{"compound": "strontium manganese bismuth oxide SrMn2BiO6", "space_group": "I4mm", "system": "under uniaxial strain of -1.2% in the [100] direction", "method": "DFT-PBEsol", "magnetic moment [μ_B/atom]": 0.7}
{"compound": "Co6FeNi7", "space_group": "P4/mmm", "method": "DFT-PBE", "magnetic moment [μ_B/atom]": 1.3}
{"compound": "rubidium vanadium oxide RbV2O5", "space_group": "Pmmn", "method": "DFT-PBEsol", "magnetic moment [μ_B/atom]": 0.1}
{"compound": "titanium niobium vanadium oxide Ti2NbVO8", "space_group": "Cmm2", "system": "under uniaxial strain of +3.6% in the [010] direction", "method": "DFT-PBE", "magnetic moment [μ_B/atom]": 0.2}
{"compound": "MnFe2Ni9 intermetallic", "space_group": "P4/mmm", "system": "+2.25% biaxial strain parallel to (001), zero out-of-plane strain", "method": "DFT-PBEsol", "magnetic moment [μ_B/atom]": 1.2}
{"compound": "MnCoPt4Al2", "space_group": "R-3m", "system": "at 5 GPa", "method": "DFT (LDA)", "magnetic moment [μ_B/atom]": 0.7}
{"compound": "Fe2PtNi5 intermetallic", "space_group": "P4/mmm", "method": "DFT-PBE", "magnetic moment [μ_B/atom]": 1.2}
{"compound": "strontium hafnium ruthenium oxide Sr2HfRuO6", "space_group": "C2/m", "system": "under biaxial strain of +2% in the (001) plane", "method": "DFT-PBE", "magnetic moment [μ_B/atom]": 0.2}
{"compound": "lanthanum chromium germanide LaCrGe3", "space_group": "P6_3/mmc", "method": "DFT-PBE", "magnetic moment [μ_B/atom]": 0.3, "lab value": "saturation moment per atom = 0.25 μB (hexagonal)"}
{"compound": "Fe4GaAlB4", "space_group": "Cmmm", "system": "spins alternating (001) planes", "method": "DFT-PBE", "magnetic moment [μ_B/atom]": 0.0}
{"compound": "Mn2NiSn", "space_group": "Ama2", "method": "DFT-PBE", "magnetic moment [μ_B/atom]": 1.2, "lab value": "Mn2NiSn (alloy, Fm-3m): saturation moment per atom = 0.7 μB (3 K, SQUID M(H) extrapolated from 7 T to zero field)"}
{"compound": "cobalt ruthenium silicide Co3RuSi4", "space_group": "R3", "method": "DFT-PBE", "magnetic moment [μ_B/atom]": 0.1}
{"compound": "B2 CoFe", "system": "under an applied pressure of 6 GPa", "method": "DFT (LDA)", "magnetic moment [μ_B/atom]": 2.1, "lab value": "CoFe (Pm-3m) at ambient pressure: saturation moment per atom = 2.5 μB (0 K)"}
{"compound": "KFe2S6", "space_group": "Fd-3m", "system": "at 8 GPa", "method": "optB88-vdW", "remark": "not the ground state", "magnetic moment [μ_B/atom]": 0.3}
{"compound": "Sr2CrReO6", "space_group": "Fm-3m", "system": "+3% biaxial strain in the (111) plane", "method": "DFT-PBE", "remark": "doubtful", "magnetic moment [μ_B/atom]": 0.1, "lab value": "Sr2CrReO6 (Fm-3m): saturation moment per atom = 0.129 μB (film, magnetometry)"}
{"compound": "A15 V3Ga", "system": "sheared by +3.6% between the [001] and [110] axes", "method": "DFT-PBE", "magnetic moment [μ_B/atom]": 0.1}
{"compound": "iron tantalum oxide FeTaO4", "space_group": "Cmm2", "method": "DFT-PBEsol", "remark": "not the ground state", "magnetic moment [μ_B/atom]": 0.8}
{"compound": "sodium lithium iron fluoride NaLiFe2F7", "space_group": "Imma", "method": "DFT (r2SCAN)", "magnetic moment [μ_B/atom]": 0.0}
{"compound": "sodium vanadium tungsten oxide Na2VWO6", "space_group": "Pnn2", "method": "DFT (r2SCAN)", "magnetic moment [μ_B/atom]": 0.1}
{"compound": "Na3Fe3TeO8", "space_group": "C2/m", "method": "PBE+U", "magnetic moment [μ_B/atom]": 0.9}
{"compound": "KEuFe4As4", "space_group": "P4/mmm", "method": "PBE+U", "magnetic moment [μ_B/atom]": 0.7}
{"compound": "Fe2PtNi intermetallic", "space_group": "P2/m", "system": "under biaxial strain of -0.75% in the (001) plane", "method": "RPBE", "magnetic moment [μ_B/atom]": 1.6}
{"compound": "VO2(B)", "space_group": "C2/m", "system": "+5.4% shear strain between [010] and [001]", "method": "DFT-PBE", "magnetic moment [μ_B/atom]": 0.3}
{"compound": "Rb2K4Fe2O5", "space_group": "C2/m", "method": "DFT (r2SCAN)", "magnetic moment [μ_B/atom]": 0.0}